First-principles data

HSE06 predicts that UCuP2 [I4/mmm] (+4.5% biaxial strain in the (001) plane, other dimensions held) has a density of states within about 0.2 eV of the Fermi level of 0.235 states/eV per atom, a spin polarisation near the Fermi level of 28.27 %, a largest spin moment on one atom of 1.955 μB, an energy relative to the unstrained cell of 50.24 meV/atom and a mean in-plane stress, positive in tension of 9.738 GPa.

SOGGA gives orthorhombic Sr-Ag-Hg compound SrAg$_{2}$Hg$_{6}$ [Immm, #71] (remark: doubtful: it includes the strain energy of another functional's geometry) a formation energy of -0.1 eV/atom.

PBE0 gives tetragonal calcium titanium oxide (+2.4% [100] uniaxial strain) a theoretical band gap of 4.5 eV. Experimentally, unstrained CaTiO3 (orthorhombic perovskite, Pnma) has a band gap of 3.62 eV (powder, 300 K, UV-vis diffuse reflectance).

LDA predicts that monoclinic Sc-Ir-Ni-Pt compound Sc$_{2}$IrNi$_{2}$Pt [C2/c, #15] (remark: doubtful: it includes the strain energy of another functional's geometry) has an energy relative to the C2/m order of 14.11 meV/atom.

PBEsol gives Hg6Cu [R-3m] a lowest optical phonon at the zone centre (negative if imaginary) of -37.52 cm⁻¹.

PBEsol predicts that orthorhombic cesium rubidium copper arsenide (CsRbCu$_{4}$As$_{2}$) [Pmm2, #25] has a formation energy of -0.1 eV/atom.

HISS gives monoclinic Ba-Mg compound Ba$_{5}$Mg [C2/m, #12] a lowest optical phonon at the zone centre (negative if imaginary) of 36.10 cm⁻¹.

optPBE-vdW gives Mn2Co4AlSn [R-3m] a density of states within about 0.2 eV of the Fermi level of 0.453 states/eV per atom, a spin polarisation near the Fermi level of 74.83 % and a largest spin moment on one atom of 2.922 μB.

PBEsol predicts that trigonal hafnium tin vanadium selenide (Hf$_{2}$SnV$_{2}$Se$_{10}$) [P$\bar{3}$m1, #164] has a net magnetic moment of 0.2 μB/atom.

HSE06 predicts that monoclinic Pb$_{3}$SSnTe$_{3}$ [Cm, #8] has a theoretical smallest direct gap of 0.926 eV.

HSE06 gives tetragonal tantalum boride (Ta$_{3}$B$_{2}$) [P4/mbm, #127] (+1.5% [100] uniaxial strain) a density of states within about 0.2 eV of the Fermi level of 0.207 states/eV per atom.

r2SCAN predicts that B19 AuTi [Pmma, #51] (-0.75% [010] uniaxial strain) has a longest distance from Au to its first shell of neighbours of 2.961 Å and a mean transverse strain of 0.246 %.

PBEsol predicts that monoclinic Ir-Mn-Ag compound IrMn$_{3}$Ag$_{2}$ [Pm, #6] (-2% (001) biaxial strain) has a longest distance from Ir to its first shell of neighbours of 2.972 Å and a strain normal to the (001) plane of 2.666 %.

PBEsol gives tetragonal Mn-Fe-Co-Ni compound MnFeCoNi [I$\bar{4}$m2, #119] (under 12 GPa pressure) a net magnetic moment of 0.9 μB/atom. Experiment gives MnFeCoNi (fcc, Fm-3m) at ambient pressure a saturation moment per atom of 0.19 μB (as-cast, not at 0 K).

HSE06 gives SnMg2S3 [P3m1] a formation energy of -1.0 eV/atom.

rVV10 predicts that W5SiN6 [P3m1] (remark: doubtful: it includes the strain energy of another functional's geometry) has a formation energy of -0.2 eV/atom.

PBEsol predicts that orthorhombic barium lutetium sulfide (Ba$_{2}$Lu$_{2}$S$_{5}$) [Ima2, #46] has a lattice constant a of 19.38 Å, a lattice constant b of 7.479 Å, a lattice constant c of 7.045 Å, a density of 5.106 g/cm³ and a mean distance to the nearest neighbour of 2.665 Å.

HSE06 gives rutile stannic oxide [P4$_{2}$/mnm, #136] a theoretical smallest direct gap of 2.840 eV. Experimentally, SnO2 (P42/mnm) has a band gap of 3.6 eV (300 K, optical).

r2SCAN predicts that monoclinic B$_{2}$Ba$_{2}$MnO$_{6}$ [C2/m, #12] (spin polarisation off) has a volume of 12 Å³/atom.

SOGGA gives orthorhombic Nb-Rh compound NbRh [Pmma, #51] a formation energy of -0.4 eV/atom.

PBEsol gives tetragonal ordered Cs$_{1.5}$Na$_{0.5}$S [P$\bar{4}$m2, #115] a hole mass (harmonic mean over directions) of 1.958 m_e.

r2SCAN+rVV10 predicts that tetragonal AlCuOSe [P4/nmm, #129] has a lattice constant a of 3.512 Å, a lattice constant c of 8.712 Å, a density of 5.734 g/cm³ and a mean distance to the nearest neighbour of 2.208 Å.

r2SCAN gives Sc2Ir2Al [Immm] an elastic Debye temperature of 295.4 K.

HISS gives tetragonal Ni-Cu-Al compound Ni$_{2}$CuAl [P4/mmm, #123] an elastic constant C13 of 169.8 GPa, an elastic constant C33 of 216.2 GPa, an elastic constant C44 of 138.8 GPa, a Poisson's ratio (Hill average) of 0.315, a longitudinal speed of sound in a polycrystal of 6.042 km/s and a transverse speed of sound in a polycrystal of 3.138 km/s.